Computed values

1. GaSbTa2O8 [#3]: r2SCAN meta-GGA (remark: doubtful) effective mass of electrons 1.71 m_e
2. Ba3B2Ti3O12 [#189], biaxially strained by +1.6% in the (0001) plane: HISS calculated direct band gap 4.948 eV
3. HgIn4As4S [#160]: DFT (PBEsol) average volume per atom 27.7 A^3/atom
4. Mg6ZrO8 [#225]: r2SCAN meta-GGA effective mass of electrons 0.38 m_e
5. NaRhSe2 [#166], lattice fixed to that of NaRhS2: HISS calculated direct band gap 2.503 eV
6. MnFeAl [#42]: DFT (PBEsol) volumetric mass density 6.843 g/cm^3, mean nearest-neighbour (NN) spacing 2.391 Å, mean Mn–neighbor distance (8 nearest neighbors) 2.439 Å, mean Fe–neighbor distance (8 nearest neighbors) 2.417 Å
7. TiTa2SiC4 [P3m1]: vdW-DF-C09 density of states within about 0.2 eV of the Fermi energy 0.285 states/eV per atom
8. Sc2NbB6 [#191]: DFT-LDA density of states within about 0.2 eV of the Fermi energy 0.172 states/eV per atom
9. MoIr2Cu [P4/mmm]: DFT (PBEsol) (remark: without LO-TO splitting) top zone-centre optical mode 241 cm^-1
10. SrAg5Ga [#119]: AM05 density of states within about 0.2 eV of the Fermi energy 0.359 states/eV per atom
11. Cu2MoBr6 [#148], biaxially strained by -1.2% in the (0001) plane: PBEsol+DMFT calculated Eg 0.00 eV
12. MnGa12 [Im-3]: SevenNet-l3i5 (machine-learned potential) E_f -0.03 eV/atom
13. SrMg2Bi2 [#139], biaxially strained by +1% in the (001) plane: HSE06 hybrid DFT frequency of the lowest Γ-point optical mode (negative values denote imaginary frequencies) 45.38 cm^-1
14. Pb4AsI5 [C2/m]: HSE06 hybrid DFT (remark: without LO-TO splitting) top zone-centre optical mode 148 cm^-1
15. InAuZrCl6 [#156]: DFT (PBEsol) E_f -1.18 eV/atom
16. K2YBiSe2S2 [#10]: DFT (PBEsol) highest Γ-point phonon frequency of the simulation cell 236.7 cm^-1, energy relative to the composition-weighted average of K2YBiS4 and K2YBiSe4 in their P2/m forms 4.73 meV/atom
17. SrCaMgN6C6O6 [#146]: r2SCAN meta-GGA (remark: doubtful) effective mass of electrons 2.01 m_e
18. Hf2ZrSeTe5 [P3m1], at 8 GPa: rVV10 average volume per atom 25.8 A^3/atom
19. AsInO3 [Pna21]: MACE-MPA-0 (machine-learned potential) frequency of the lowest Γ-point optical mode (negative values denote imaginary frequencies) 66.62 cm^-1
20. Cd6S5Se [#12]: PET-OMAD-S (machine-learned potential) E_f -0.53 eV/atom
21. CdMg2STe2 [#21]: PET-OMAD-S (machine-learned potential) E_f -0.75 eV/atom
22. Au2S [#224], under an applied pressure of 4 GPa: M05-2X calculated Eg 5.13 eV
23. BeZn4Se5 [#82]: r2SCAN meta-GGA frequency of the lowest Γ-point optical mode (negative values denote imaginary frequencies) 82.95 cm^-1, basal-plane (⊥ c) lattice thermal conductivity at T = 300 K 13.66 W/mK
24. Sr2PdLiN [#123]: HSE12 (remark: without LO-TO splitting) top zone-centre optical mode 548 cm^-1
25. alpha-GeTe, under uniaxial strain of +3% in the [11-20] direction: DFT (PBEsol) calculated Eg 0.16 eV [experiment: unstrained GeTe (distorted rock salt, R3m): band gap = 0.6 eV]
26. AgRhPdZn [#216]: r2SCAN meta-GGA E_f -0.11 eV/atom
27. Li2SiSeS2 [#9]: r2SCAN meta-GGA average volume per atom 20.7 A^3/atom
28. I4BrF3 [#44]: rVV10 effective mass of electrons 0.43 m_e
29. Nb3N5 [Cmcm]: DFT (PBEsol) (remark: doubtful) static k value 61.6
30. CsCaP [#189]: r2SCAN meta-GGA E_f -0.27 eV/atom
31. MoAu3 [#194]: PET-OMat-S (machine-learned potential) GH 36.60 GPa, aggregate Young's modulus Y (VRH) 101.7 GPa, elastic tensor component C11 177.5 GPa, elastic tensor component C12 137.2 GPa, elastic tensor component C13 125.2 GPa, elastic tensor component C33 273.4 GPa
32. BaAl2Ga2 [#139]: HSE06 hybrid DFT calculated Eg 0.00 eV